crystal, space group, system, functional, remark, result, measured
Ti4O5, "I4/m, No. 87", "substitutional indium on the titanium site (In_Ti), 1 out of 16", r2SCAN+SOC, -, density of states within about 0.4 eV of the Fermi level 0.406 states/eV per atom, -
Zr2NbSe6, "C2/m, No. 12", "ultrathin sheet, 1-layer slab", rVV10, -, formation energy -1.00 eV/atom, -
SrMgSe2, "R-3m, No. 166", -, PBEsol+D3, -, elastic Debye temperature 310.0 K, -
Hf4S5Te3, "Pm, No. 6", "neutral sulfur vacancy defect (Vac_S) (site 1 of 5), 24-atom simulation cell", r2SCAN+D3(BJ), -, mean outward shift of the defect site's first shell of neighbours 0.029 Å; largest shift of a host atom 0.058 Å, -
Sr3Mg3Sn2O, P1, -, DFT-PBEsol, -, density of states within about 0.4 eV of the Fermi level 0.293 states/eV per atom; shear modulus (Hill average) 22.76 GPa; Young's modulus (Hill average) 56.51 GPa; highest zone-centre vibration of the computed cell 419.2 cm⁻¹; energy of mixing from Sr6Sn2O and Mg6Sn2O in the P-3m1 structure -29.18 meV/atom; Poisson's ratio (Hill average) 0.241, -
InAl2As3, "Cc, No. 9", -, DFT-HSE06, -, calculated widest gap near the Fermi level 1.971 eV; calculated gap between filled and empty levels 1.971 eV, -
MgCdHg2Se4, "I-42m, No. 121", "substitutional zinc on the cadmium site (Zn_Cd), 1 out of 4", DFT-HSE06, -, calculated widest gap near the Fermi level 1.117 eV; calculated gap between filled and empty levels 1.117 eV, -
Mn3Co4Ga, "I4/mmm, No. 139", "(1 0 0) face, 7.9 Å thick", r2SCAN+rVV10, -, work function 4.59 eV, -
ScIn3Al3N7, "Cm, No. 8", -, MACE-MPA-0 (machine-learned potential), -, elastic Debye temperature 478.0 K, -
Cs2MgCdSb2, "P-4m2, No. 115", -, M06-2X, -, calculated band gap 2.81 eV, -
Nb3V8Mo, "P3m1, No. 156", "substitutional zirconium on the niobium site (Zr_Nb) (next to 4 Nb and 12 V), 1 out of 9", DFT-PBEsol, -, density of states within about 0.4 eV of the Fermi level 0.938 states/eV per atom, -
Cr3OsS4, P-1, -, DFT-PBEsol, -, formation energy -0.50 eV/atom, -
InGa5N5As, "Cm, No. 8", "neutral nitrogen vacancy defect (Vac_N) (site 4 of 5), 36-atom cell, μ_i = μ_i(pure element)", DFT-r2SCAN, -, formation energy 1.71 eV, -
BaMgSiS4, "P21/m, No. 11", "neutral interstitial sulfur (S_i), 28-atom cell, μ_i = μ_i(pure element)", r2SCAN+SOC, -, formation energy 0.41 eV, -
Na2SrO2, "P-3m1, No. 164", "(11-20) face, 9.4 Å thick", DFT (LDA), -, electron affinity 1.61 eV, -
Au6Sn2Bi, "C2/c, No. 15", "substitutional antimony on the bismuth site (Sb_Bi), 1 out of 4", DFT-PBEsol, -, substitution energy 0.05 eV, -
Ti5In2, "C2/m, No. 12", "neutral interstitial hydrogen (H_i), supercell of 28 atoms, under titanium-rich conditions", DFT-HSE06, doubtful: it includes the strain energy of another functional's geometry, formation energy -0.92 eV, -
HfNb2CN2, I4mm, "(110) surface, 8.9 Å film", DFT-HSE06, -, density of states within about 0.2 eV of the Fermi level 0.232 states/eV per atom, -
YSc2S3, P-3m1, "(10-10) surface, 12.9 Å film", DFT-r2SCAN, -, surface energy 1.21 J/m2, -
FeCo4, "P-3m1, No. 164", -, PET-OMat-S (machine-learned potential), -, bulk modulus 55 GPa, -
Sc6RuTe2, "P31m, No. 157", "substitutional molybdenum on the scandium site (Mo_Sc) (11-fold site), 1 out of 18", PET-OMAD-S (machine-learned potential), -, substitution energy 2.22 eV, -
BaSI, "C2/m, No. 12", "(0 1 0) face, 12.7 Å thick", SOGGA, -, ionization energy 4.47 eV, -
In2GaAlO6, "R-3, No. 148", -, SevenNet-0 (machine-learned potential), -, elastic constant C44 60.58 GPa; Poisson's ratio (Hill average) 0.274; longitudinal speed of sound in a polycrystal 6.070 km/s; transverse speed of sound in a polycrystal 3.385 km/s; elastic Debye temperature 504.8 K, -
YScIn2N4, "P4mm, No. 99", -, DFT-r2SCAN, -, calculated smallest direct gap 1.060 eV, -
silicon carbide (SiC), "Cm, No. 8", "substitutional boron on the carbon site (B_C) (site 3 of 7), doped with 14.3% boron", PBEsol+D3(BJ), -, density of states within about 0.4 eV of the Fermi level 0.136 states/eV per atom, -
Mg2Au9Ag, "P4/mmm, No. 123", -, DFT-r2SCAN, -, lattice constant a 4.111 Å; lattice constant c 12.30 Å, -
NiAg8, "I4/mmm, No. 139", -, DFT-r2SCAN, -, volume 16.5 Å³/atom, -
PbSn2SSe2, "I4/mmm, No. 139", -, DFT-PBEsol, -, lowest optical phonon at the zone centre (negative if imaginary) 32.07 cm⁻¹, -
CoPt2Ni9, P-3m1, -, DFT-HSE06, -, formation energy -0.31 eV/atom, -
YWO4, "C2/c, No. 15", "(0 1 0) face, 16.4 Å thick", DFT-r2SCAN, -, calculated band gap 0.00 eV, -
Zn3STe2, "Imm2, No. 44", "(0 1 0) face, 12.4 Å thick", DFT-HSE06, -, ionization energy 5.73 eV, -
CaIrO3-type magnesium metagermanate, -, -, DD-RSH-CAM, -, calculated band gap 6.40 eV, "MgGeO3 (Pbca): optical gap 5.68 eV (polycrystal, 295 K, diffuse reflectance)"